According to HSE06 hybrid DFT, the (010) surface of Y4N2Te3 (space group C2/m) (6.1 Å film) has a calculated bandgap energy of 1.27 eV.
At the HSE06 hybrid DFT level, the (001) surface of tetragonal YIr4Ga6 (space group I-42m) (thickness t = 13.8 Å) shows a calculated bandgap energy of 0.00 eV.
According to HSE06 hybrid DFT, the (11-20) surface of La3ZnN (space group R-3c) (7.0 Å film) has a calculated bandgap energy of 0.00 eV.
At the rVV10 level, monoclinic HfSSe (space group C2/m) shows a calculated bandgap energy of 0.63 eV.
At the vdW-DF2 level, the (10-10) surface of hexagonal Mg3Y3PdCu2 (space group P-62m) (thickness t = 19.2 Å) shows a calculated bandgap energy of 0.00 eV.
At the r2SCAN meta-GGA level, the (100) surface of tetragonal SrRh2Sn2 (space group P4/nmm) (thickness t = 9.0 Å) shows a calculated bandgap energy of 0.00 eV.
Measurements on bulk ScS (Fm-3m) find a band gap of 0 eV (a metal, no gap). At the DFT-LDA level, the (10-10) surface of hexagonal ScS (space group P6_3/mmc) (thickness t = 12.3 Å) shows a calculated bandgap energy of 0.00 eV.
At the HSE06 hybrid DFT level, the (010) surface of monoclinic ordered InAs0.25Sb0.75 (space group C2/m) (thickness t = 4.2 Å) shows a calculated bandgap energy of 0.00 eV.
At the MS-B86bl level, the (110) surface of orthorhombic LaYPt2 (space group Amm2) (thickness t = 10.2 Å) shows a calculated bandgap energy of 0.00 eV.
According to DFT-LDA, the (100) surface of tetragonal Rb2CuAuCl6 (space group I4/mmm) (thickness t = 3.5 Å) has a calculated bandgap energy of 0.00 eV.
In experiments on bulk Ti2Rh (phase not stated), the band gap is 0 eV (a metal, no gap). According to r2SCAN meta-GGA, the (001) surface of Ti2Rh (space group I4/mmm) (19.4 Å film) has a calculated bandgap energy of 0.00 eV.
At the HSE06 hybrid DFT level, the (110) surface of Ti2MnIn (space group P4/mmm) (6.4 Å film) shows a calculated bandgap energy of 0.00 eV.
According to HSE06 hybrid DFT, monoclinic ZrNbO4F (space group C2/m) has a calculated bandgap energy of 5.52 eV.
According to HSE06 hybrid DFT, orthorhombic WAlO4 (space group Cmmm) has a calculated bandgap energy of 0.00 eV.
At the GGA-PBEsol level, the (010) surface of TaPd6Cu5 (space group Cmmm) (17.6 Å film) shows a calculated bandgap energy of 0.00 eV.
According to r2SCAN meta-GGA, the (101) surface of Y5Ir4Ni (space group P4/mmm) (9.8 Å film) has a calculated bandgap energy of 0.00 eV.
At the GW (G0W0@r2SCAN) level, monoclinic ordered BaPdSe1.5S0.5 (space group Pm) shows a calculated bandgap energy of 0.84 eV.
As measured, AgCd2GaSe4 (phase not stated) has a band gap of 1.74 eV (77 K, approximate value). At the HSEsol level, orthorhombic AgCd2GaSe4 (space group Fmm2) shows a calculated bandgap energy of 1.29 eV.
According to HISS, a thin (101)-oriented layer of MgZr2Au3 (~12 Å thick ({301} of the parent tetragonal lattice), outermost Au replaced by Hg) has a calculated bandgap energy of 0.00 eV.
According to vdW-DF-C09, the (11-20) surface of V4AuSiC2 (space group P-6m2) (7.3 Å film) has a calculated bandgap energy of 0.00 eV.
According to vdW-DF2, orthorhombic CsCuCdSe2 (space group Cmme) has a calculated bandgap energy of 1.30 eV.
According to SG4, the (101) surface of tetragonal Y5CuGa4 (space group P4/mmm) (thickness t = 13.7 Å) has a calculated bandgap energy of 0.00 eV.
According to r2SCAN meta-GGA, the (110) surface of Ba3SrCa2 (space group P4/mmm) (6.6 Å film) has a calculated bandgap energy of 0.00 eV.
According to HSE06+D3, a 2D form of triclinic ordered SnS1.5Se0.5 (space group P-1) (2-layer stack) has a calculated bandgap energy of 1.98 eV.
According to HSE12s, a (100) film of Rh4NiZn (about 13 Å thick (on the ordered crystal's own axes)) has a calculated bandgap energy of 0.00 eV.
According to optPBE-vdW, monoclinic LaCN2Cl (space group P2_1/m) has a calculated bandgap energy of 3.18 eV.
At the HSE12s level, orthorhombic NbPdSi (space group Pnma) shows a calculated bandgap energy of 0.00 eV.
According to HSE06 hybrid DFT, the (001) surface of monoclinic TiWO3 (space group C2/m) (thickness t = 13.3 Å) has a calculated bandgap energy of 0.00 eV.
At the HISS level, the (100) surface of tetragonal Sc3Mo4 (space group I4/mmm) (thickness t = 7.9 Å) shows a calculated bandgap energy of 0.00 eV.
According to GGA-PBEsol, orthorhombic HfSnS4 (space group Imma) has a calculated bandgap energy of 0.33 eV.
At the HSE06 hybrid DFT level, the (10-10) surface of Ti2TaRu6Al3 (space group P-3m1) (11.1 Å film) shows a calculated bandgap energy of 0.00 eV.
According to HSE06 hybrid DFT, a thin (101)-oriented layer of CoIn2 (slab thickness of about 8 Å) has a calculated bandgap energy of 0.00 eV.